Calculated properties

crystal, symmetry, system, method, average volume per atom [Å^3/atom], lab value
vacancy-ordered double perovskite cesium hexabromostannate, "Fm-3m, No. 225", -, r2SCAN+rVV10, 35, -
Sr5Cu2F12, I4/mmm, -, r2SCAN+rVV10, 16, -
LaBC5, "C2, No. 5", -, r²SCAN, 12, -
KNiO2, Ima2, -, r2SCAN+U, 15, -
silver trifluoride, "R-3c, No. 167", -, r²SCAN, 15, -
wurtzite ZnO, P63mc, -, r²SCAN, 12, volume 11.80 Å³/atom (diffraction)
Gd5Ni3, P63/mcm, -, GGA-PBE, 23, -
ThCs2As2, "Ibam, No. 72", -, r2SCAN+rVV10, 45, -
TaTiO4, "Cmmm, No. 65", -, r2SCAN+U, 11, -
K2PdBr4, I4/mmm, -, r2SCAN+rVV10, 31, K2PdBr4 (P4/mmm): volume 33.79 Å³/atom (diffraction)
VAl2F9, "P-3m1, No. 164", -, r2SCAN+U, 13, -
Al4CoFe4W, "P4/mmm, No. 123", -, r²SCAN, 12, -
MnVP2O8F2, "P-1, No. 2", -, r2SCAN+U, 12, -
SnRa2Cl6, "P31m, No. 157", -, r2SCAN+rVV10, 29, -
ScCu5Se4, "I-4, No. 82", -, r2SCAN+rVV10, 19, -
AgCs2F4, "Cmce, No. 64", -, GGA-PBE, 23, AgCs2F4 (I4/mmm): volume 21.27 Å³/atom (diffraction)
ZnPt2Tb, "Fm-3m, No. 225", -, GGA-PBE, 18, -
cadmium telluride, "Pm-3n, No. 223", -, GGA-PBE, 45, CdTe (F-43m): volume 34.01 Å³/atom (diffraction)
Be2LuF7, "C2/m, No. 12", -, r²SCAN, 20, -
Al2NiRe2, "I4/mmm, No. 139", -, r²SCAN, 13, -
ThSc2S4, "P2/m, No. 10", -, r²SCAN, 22, -
NaScS2, R-3m, -, r2SCAN+rVV10, 20, -
TaUCa4O9, "P3c1, No. 158", -, r²SCAN, 14, -
SnMn2Cl6, "Pnnm, No. 58", -, r2SCAN+U, 25, -
Lu2O3, R-3c, no spin, HSE, 14, Lu2O3 (I213): volume 14.02 Å³/atom (diffraction)
BeCo2Zr, "R-3m, No. 166", -, GGA-PBE, 13, -
RbBa2Ta3O10, I4mm, -, r²SCAN, 15, -
Fr3AlCl6, P21/c, -, r2SCAN+rVV10, 34, -
HgLiNaO2, "P4/nmm, No. 129", -, HSE, 15, -
Mo2ErO7, "I4/mmm, No. 139", -, r²SCAN, 12, -
RbBa2Br5, P21/c, -, HSEsol, 36, -
Cr5Ba6SiO16, "R32, No. 155", -, r2SCAN+U, 15, -